Compound, Space group, System, Method, Result, measured
pyrochlore Pt2In2O7, -, -, Boltzmann equation in r2SCAN, "share of the lattice thermal conductivity that is tunnelling between modes at 300 K by the Boltzmann equation in r2SCAN 2.63 %; ratio of the best direction's lattice thermal conductivity to the worst's at 300 K by the Boltzmann equation in r2SCAN 1.00; lattice thermal conductivity in its worst direction at 300 K by the Boltzmann equation in r2SCAN 15.87 W/(m K); mean width of the phonons, as a share of their frequency, at 300 K by the Boltzmann equation in r2SCAN 1.20 %; mean lattice thermal conductivity in r2SCAN at 300 K 15.9 W/(m K)", -
Cu3Au-type Pt3Sn, -, -, r2SCAN+rVV10, volume 16.2 Å³/atom, volume 16.00 Å³/atom (diffraction)
rhombohedral Ba1 Li2 Pt1, R3m, -, G0W0@r2SCAN, lifetime of electrons at 2 eV by G0W0 2.7 fs; inelastic mean free path of electrons at 2 eV by G0W0 0.99 nm; inelastic mean free path of electrons at 5 eV by G0W0 0.5 nm; lifetime of holes at 2 eV by G0W0 16.4 fs; inelastic mean free path of holes at 2 eV by G0W0 1.2 nm, -
tetragonal Fe5 Pd4, I4/mmm, -, r2SCAN meta-GGA, shear modulus 46 GPa; Young's modulus 128 GPa, -
hexagonal C1 Ge1 Ta2, P63/mmc, -, "Eliashberg theory (on r2SCAN's linear response, with PBEsol's spin-orbit correction)", "product of λ and the phonons' mean square energy in r2SCAN, with any correction for spin-orbit coupling 489 meV²; logarithmic mean energy of the phonons that couple in r2SCAN, with any correction for spin-orbit coupling 22.0 meV", -
gamma-TeO2, P212121, -, r2SCAN meta-GGA, electronic permittivity by r2SCAN 4.56, "TeO2 (alpha, tetragonal paratellurite, P41212): electronic permittivity 5.38 (single crystal, along c, 300 K, FT-IR reflectance)"
monoclinic S1 Si1 Te1, P21/c, -, r2SCAN+D4, shear modulus 6 GPa; Young's modulus 16 GPa, -
tetragonal Al1 Co4 Mn3, I4/mmm, -, "r2SCAN, harmonic", top of the phonon spectrum by r2SCAN 362 cm⁻¹; lowest phonon among the waves that double the cell (negative if imaginary) by r2SCAN 125 cm⁻¹; ratio of the lowest phonon gap's upper edge to its lower (1 if there is no gap) by r2SCAN 1.04; harmonic heat capacity per volume at 298 K by r2SCAN 3.226 MJ/(m³·K), -
Ta2N, P-3m1, spin-orbit: if heavy, "Ziman's formula (on r2SCAN's electron-phonon coupling, with PBEsol's spin-orbit correction)", "rise of the phonon-limited resistivity with temperature at 300 K in r2SCAN, with any correction for spin-orbit coupling 0.391 % per K", -
cerussite (PbCO3), Pnma, -, r2SCAN+rVV10, volume 13.2 Å³/atom, volume 13.54 Å³/atom (diffraction)
chalcopyrite-type LiPN2, -, -, "PBEsol, with the gap widened to HSE06's", electronic permittivity with the gap widened to HSE06's 3.8; static permittivity with the gap widened to HSE06's 8.6, -
Ba2GeP2, P21/c, -, r2SCAN meta-GGA, formation energy -1.05 eV/atom, -